Simulation summary

compound & symmetry & case & theory & remark & result & measured \\
\hline
Pb$_2$MnS$_3$ & C2/m & - & MACE-MPA-0 (machine-learned potential) & - & bulk elastic modulus 59 GPa & - \\
K$_2$FeCoSe$_4$ & C2 & under biaxial strain of +2.4% in the (001) plane & PBE & - & longest center-to-vertex distance in the Se coordination polyhedron 2.336 Å; ε$_⊥$ (normal to the (001) plane) -0.807 % & - \\
Ta$_4$GeC$_3$ & P$\bar{4}$3m & under uniaxial strain of +1.5% in the [001] direction & LDA & - & volumetric mass density 11.05 g/cm³; mean nearest-neighbour (NN) spacing 2.130 Å; distance from germanium to the closest atom in its first coordination shell 2.510 Å; longest center-to-vertex distance in the Ge coordination polyhedron 2.510 Å; average transverse strain -0.549 % & - \\
In$_2$GaAl$_2$P$_5$ & R3m & under uniaxial strain of +3.6% in the [1$\bar{1}$00] direction & PBEsol & - & calculated E$_g$ 0.83 eV & - \\
SnO2 & P6222 & - & r2SCAN & doubtful & hole effective mass (harmonic mean over directions) 6.293 m_e & - \\
moschelite (HgI) & I4/mmm & - & rSCAN & - & calculated E$_g$ 1.74 eV & band gap = 2.37 eV (at 300 K, by optical absorption, on a single crystal) \\
ZrVP$_2$Cl$_2$ & - & two-dimensional (2D) nanosheet & revPBE & doubtful & electron work function 4.94 eV & - \\
Ni2ZnPb & Fm-3m & - & PET-OMat-S (machine-learned potential) & - & bulk elastic modulus 111 GPa & - \\
Pb$_3$ZnSe$_4$ & R$\bar{3}$m & - & GFN1-xTB (tight binding) & without LO-TO splitting & highest Γ-point phonon frequency 189 1/cm & - \\
CdNiTiTe$_4$ & - & two-dimensional (2D) nanosheet, ε$_{biax}$ = +1.5% in plane & PBE & - & electronic DOS in a window of about ±0.2 eV centered on the Fermi energy 0.852 states/eV per atom; DOS spin polarization near E$_F$ -0.51 %; maximum site-projected spin moment 0.188 Bohr magnetons; strain energy 2.110 meV/atom; mean normal membrane stress (tension positive) 1.345 N/m & - \\
Fe3Si & Pm-3m & - & LDA & - & net magnetic moment μ 1.28 μ_B/atom & Fe3Si (DO3, Fm-3m): saturation moment per atom = 1.2 μB (extrapolated to 0 K) \\
Pb$_5$SSe$_4$ & Immm & - & PET-MAD-S 1.6 (machine-learned potential) & without LO-TO splitting & highest Γ-point phonon frequency 183 1/cm & - \\
MoS$_2$ & - & two-dimensional (2D) nanosheet & LDA & - & ionization energy 6.04 eV & - \\
Si$_2$GeO$_6$ & C2 & under biaxial strain of +1.2% in the (001) plane & PBE & - & calculated minimum direct band gap 4.691 eV & - \\
TiNb$_2$MoN$_4$ & P$\bar{3}$m1 & under biaxial strain of -1% in the (0001) plane & PBEsol & - & V/N 10.0 Å³ per atom & - \\
Rb$_5$FeO$_4$ & Pmn2$_1$ & - & PBE+U & - & net magnetic moment μ 0.00 μ_B/atom & - \\
Sb4S3Se3 & Pmc21 & - & PBEsol+D3 & - & hole effective mass (harmonic mean over directions) 0.586 m_e & - \\
Cs$_2$LiCoF$_6$ & R$\bar{3}$m & under biaxial strain of -1% in the (0001) plane & r2SCAN & doubtful: the run may have ended in a false, metastable or unconverged electronic or spin state & maximum site-projected spin moment 3.114 Bohr magnetons & - \\
In$_2$AlP$_3$ & Cc & - & PBEsol & - & calculated E$_g$ 1.35 eV & - \\
wurtzite GaP & P63mc & +1.5% biaxial strain in the (0001) plane & PBE & - & cell parameter a 3.939 Å; lattice constant c 6.361 Å; volumetric mass density 3.914 g/cm³; mean nearest-neighbour (NN) spacing 2.396 Å; distance from gallium to the closest atom in its first coordination shell 2.396 Å; longest center-to-vertex distance in the Ga coordination polyhedron 2.406 Å & GaP (P63mc): a = 3.839, c = 6.34 Å (nanostructure, powder X-ray diffraction); unstrained GaP (zincblende, F-43m): density = 4.13 g/cm³ (300 K) \\
Ag$_2$Se & P2$_1$2$_1$2$_1$ & - & r2SCAN & - & cell parameter a 4.450 Å; unit-cell edge length b 7.067 Å; lattice constant c 7.673 Å; volumetric mass density 8.113 g/cm³; mean nearest-neighbour (NN) spacing 2.657 Å; distance from silver to the closest atom in its first coordination shell 2.648 Å & a = 4.336, b = 7.072, c = 7.779 Å (powder, 300 K, synchrotron XRD, on the paper's own axes), density = 8 g/cm³ \\
B2NSb & P-6m2 & - & rev-vdW-DF2 & - & V/N 15.6 Å³ per atom & - \\
GeSi$_7$ & P$\bar{4}$m2 & - & PBEsol & - & stiffness matrix element C33 151.2 GPa; stiffness matrix element C44 71.88 GPa; ν (Hill average) 0.229; empirically estimated Vickers hardness 9.054 GPa; polycrystalline longitudinal sound velocity 7.902 km s⁻¹; transverse sound velocity v$_t$ of the polycrystalline aggregate 4.683 km s⁻¹ & - \\
Ge2N2O & Cmc21 & - & PBE & - & V/N 14.3 Å³ per atom & volume = 13.68 Å³/atom (diffraction) \\
BiSbTe$_3$ & - & two-dimensional (2D) nanosheet, ε$_{biax}$ = +0.75% in plane & HSE06@PBE & - & calculated minimum direct band gap 1.398 eV & - \\
VCrB$_7$C & Pm & - & WC & - & E$_{form}$ -0.27 eV atom⁻¹ & - \\
hexagonal Ni$_3$N & - & - & RPBE & - & electronic DOS in a window of about ±0.2 eV centered on the Fermi energy 0.596 states/eV per atom & - \\
wurtzite GaN & P63mc & - & SevenNet-l3i5 (machine-learned potential) & - & Voigt–Reuss–Hill shear modulus 94.85 GPa; isotropic Young's modulus in the Voigt–Reuss–Hill (VRH) scheme 241.0 GPa; stiffness matrix element C11 313.9 GPa; stiffness matrix element C12 129.0 GPa; stiffness matrix element C13 86.71 GPa; stiffness matrix element C33 343.3 GPa & shear modulus = 118 GPa, Young's modulus = 295 GPa (nanoindentation), C11 = 374 GPa (wurtzite), C12 = 145 GPa (wurtzite), C13 = 106 GPa (wurtzite), C33 = 398 GPa (single crystal, 300 K) \\
CSi3 & P-4m2 & - & PBEsol & - & volumetric mass density 2.748 g/cm³; mean nearest-neighbour (NN) spacing 2.050 Å; cell parameter a 3.408 Å; lattice constant c 5.007 Å; mean C-site bond distance (CN = 4) 1.976 Å & - \\
CdZnSe2 & P-4m2 & +3% biaxial strain in the (001) plane & r2SCAN & - & V/N 26.2 Å³ per atom & - \\
Co₃ErGa₂ & P6/mmm & - & PBE & - & cell parameter a 8.927 Å; lattice constant c 3.839 Å & - \\
Ni2NBr & P3m1 & at 10 GPa & revPBE & - & electronic DOS in a window of about ±0.2 eV centered on the Fermi energy 1.011 states/eV per atom & - \\